DFT results

compound & symmetry & system & method & remark & calculated band gap [eV] & measured \\
\hline
FeAlAgCuS$_{4}$ & P2, monoclinic & 2 + 2 superlattice & LDA & not the ground state & 0.00 & - \\
cubic CaSiO3 perovskite & Pm-3m & - & LDA & - & 3.93 & - \\
NpO$_{2}$F$_{2}$ & - & two-dimensional (2D) nanosheet, two layers, parallel, O over F & HSE03 & - & 3.20 & - \\
Pd$_{4}$Mn$_{4}$Co$_{2}$PtFe & P1, triclinic & 2 + 2 superlattice & HSE06 & not the ground state & 0.00 & - \\
CoCrSi & P6$_{3}$/mmc, hexagonal & - & LAK & - & 0.00 & - \\
BiInAs2 & R3m & - & mTASK & - & 0.00 & - \\
AgAu & Pm-3m & 1 + 1 superlattice & sX-LDA & - & 0.00 & - \\
HgZnAg$_{2}$Pd$_{4}$ & Pmma, orthorhombic & 2 + 2 superlattice & HSE12s & - & 0.00 & - \\
WNi3 & P4/mmm & - & GAM & - & 0.00 & - \\
CdMgTeSe & P4mm, tetragonal & 2 + 2 superlattice & PBEsol & - & 0.00 & - \\
CuPd$_{2}$La$_{2}$ & Cmmm, orthorhombic & - & PBEsol & - & 0.00 & - \\
SnTe & P6$_{3}$/mmc, hexagonal & - & PBEsol & - & 0.00 & SnTe (Fm-3m): band gap 0.3 eV (0 K) \\
AuAgF$_{4}$ & Pmmm, orthorhombic & 1 + 1 superlattice & LDA & - & 0.00 & - \\
NiCoIr$_{2}$Sc$_{4}$ & R-3m, rhombohedral & 2 + 2 superlattice & PBEsol & - & 0.00 & - \\
Pb$_{2}$SeS & P4/nmm, tetragonal & 2 + 2 superlattice & HSE06 & - & 0.80 & PbS0.5Se0.5 (alloy, Fm-3m): band gap 0.33 eV (300 K) \\
NiTe & - & sheet, two layers, turned 180°, Te over Ni & LDA & - & 0.00 & - \\